## (001) In3 S6 Sc1 surface in I4_1/amd, No. 141
r²SCAN results
ionization energy: 6.19 eV

## N8 Si5 Sr2 in Pmn2_1, No. 31
r²SCAN results
bulk modulus B0: 169 GPa

## Ga1 In1 O5 Zn2 in P6_3/mmc, No. 194
r²SCAN results
mass density: 6.22 g/cc
energy relative to the most stable decomposition products: 16 meV atom⁻¹
atomisation energy per atom: 4.31 eV/atom

## In1 Se1 Te1 in P2_1/c, No. 14
G₀W₀@r2SCAN, before the exciton results
calculated Eg (G0W0, no excitonic correction): 1.34 eV

## (301) Pd1 Rh8 surface in I4/mmm, No. 139
r²SCAN results
WF: 5.16 eV

## V6O13 in C2
HSE results
volume per atom: 11.4 Å³ per atom
measured: V6O13 (Pc): volume = 11.54 Å³/atom (95 K, diffraction)

## As1 Bi1 Mn2 O6 in Pnma, No. 62
the RPA on the spins' coupling (on r2SCAN+U's orbitals) results
E_AFM − EFM (RPA): -11 meV per magnetic atom

## spinel MgCr2S4
the RPA on formation and cohesion (on r2SCAN's orbitals) results
E_coh (RPA): 3.97 eV/atom
RPA-calculated E_form: -1.18 eV/atom

## Fe1 La3 O6 in Cmc2_1, No. 36
r2SCAN+U results
max. atomic moment: 3.74 μB
volume magnetization μ0M: 0.37 T
ferromagnetic stabilization energy relative to the lowest competing magnetic order: 1 meV per magnetic atom

## K2NaInSb2 in Cmce
r2SCAN+rVV10 results
bulk modulus B0: 23 GPa

## LiNbO3-type LiTaO3
r²SCAN results
volume per atom: 10.5 Å³ per atom
measured: volume = 10.56 Å³/atom (diffraction)

## (210) B2 Nb3 surface in P4/mbm, No. 127
r²SCAN results
surface energy γ: 3.33 J m-2

## chalcopyrite MgGeP2
the relaxation of a second structure type (r2SCAN) results
DFT band gap in the α-NaFeO2-type structure: 0.00 eV

## Dy3Ir7B2 in R-3m, (02-21) surface
r²SCAN results
surface energy γ: 2.20 J m-2

## (210) Cu1 Sn1 Zr1 surface in Pnma, No. 62
r²SCAN results
surface energy γ: 1.48 J m-2

## Sb4 Se8 Si1 in F-43m, No. 216
AMSET (on r2SCAN's bands) results
μn in the cell: 121.9 cm²/(V s)
μh in the photovoltaic cell: 33.5 cm²/(V s)